Crystal & Symmetry & System & Theory & Remark & Volume per atom [Å^3/atom] & experimental value \\
\hline
orthorhombic Al8Ag2Ni2W3Ru & Fmmm & - & DFT (PBEsol) & - & 14.2 & - \\
trigonal Ni4Co5Ir & P3m1 & at 7.5 GPa & MACE-MPA-0 (machine-learned potential) & - & 11.1 & - \\
C18H10Cl2P2O4 & P21/c & - & r2SCAN+D3(BJ) & - & 11.0 & - \\
monoclinic PtNb & P2/m & - & SevenNet-0 (machine-learned potential) & - & 16.7 & - \\
FrRb2TaTe4 & I-42m & - & SOGGA11 & - & 60.4 & - \\
orthorhombic Zn2BaSi2O7 & Cmcm & - & DFT (PBEsol) & - & 14.0 & Zn2BaSi2O7 (Cmc21): volume = 13.93 Å³/atom (diffraction) \\
orthorhombic CoRuWSi3 & Pmm2 & - & PET-OMat-S (machine-learned potential) & - & 14.8 & - \\
GaAl3N4 & Imm2 & - & hybrid DFT (HSE06) & - & 10.0 & - \\
hexagonal LaFCl2 & P6_3/mmc & (0001) plane strained biaxially by +0.8% & vdW-DF-C09 & doubtful: it relaxed to a cell whose proportions differ from the given one's by over 8% & 22.7 & - \\
orthorhombic TaLaN2O & Fmmm & (001) plane strained biaxially by +1.5% & DFT (r2SCAN) & - & 13.4 & - \\
orthorhombic NbCs3O4 & Imm2 & (001) plane strained biaxially by -1.5% & hybrid DFT (HSE06) & - & 26.4 & - \\
monoclinic V6Ti2Zr & C2/m & at 10 GPa & DFT (PBEsol) & - & 13.8 & - \\
monoclinic CdCu2SiS2Se2 & C2 & - & PET-OMat-S (machine-learned potential) & - & 21.2 & - \\
rhombohedral LaGe2BiO6 & R-3m & - & DFT (PBEsol) & - & 18.7 & - \\
hexagonal CdS & P6_3mc & initial space group P63mc & mBEEF & - & 25.8 & CdS (F-43m): volume = 24.81 Å³/atom (diffraction) \\
orthorhombic SnMg2O4 & Cmc2_1 & - & DFT (r2SCAN) & - & 10.6 & - \\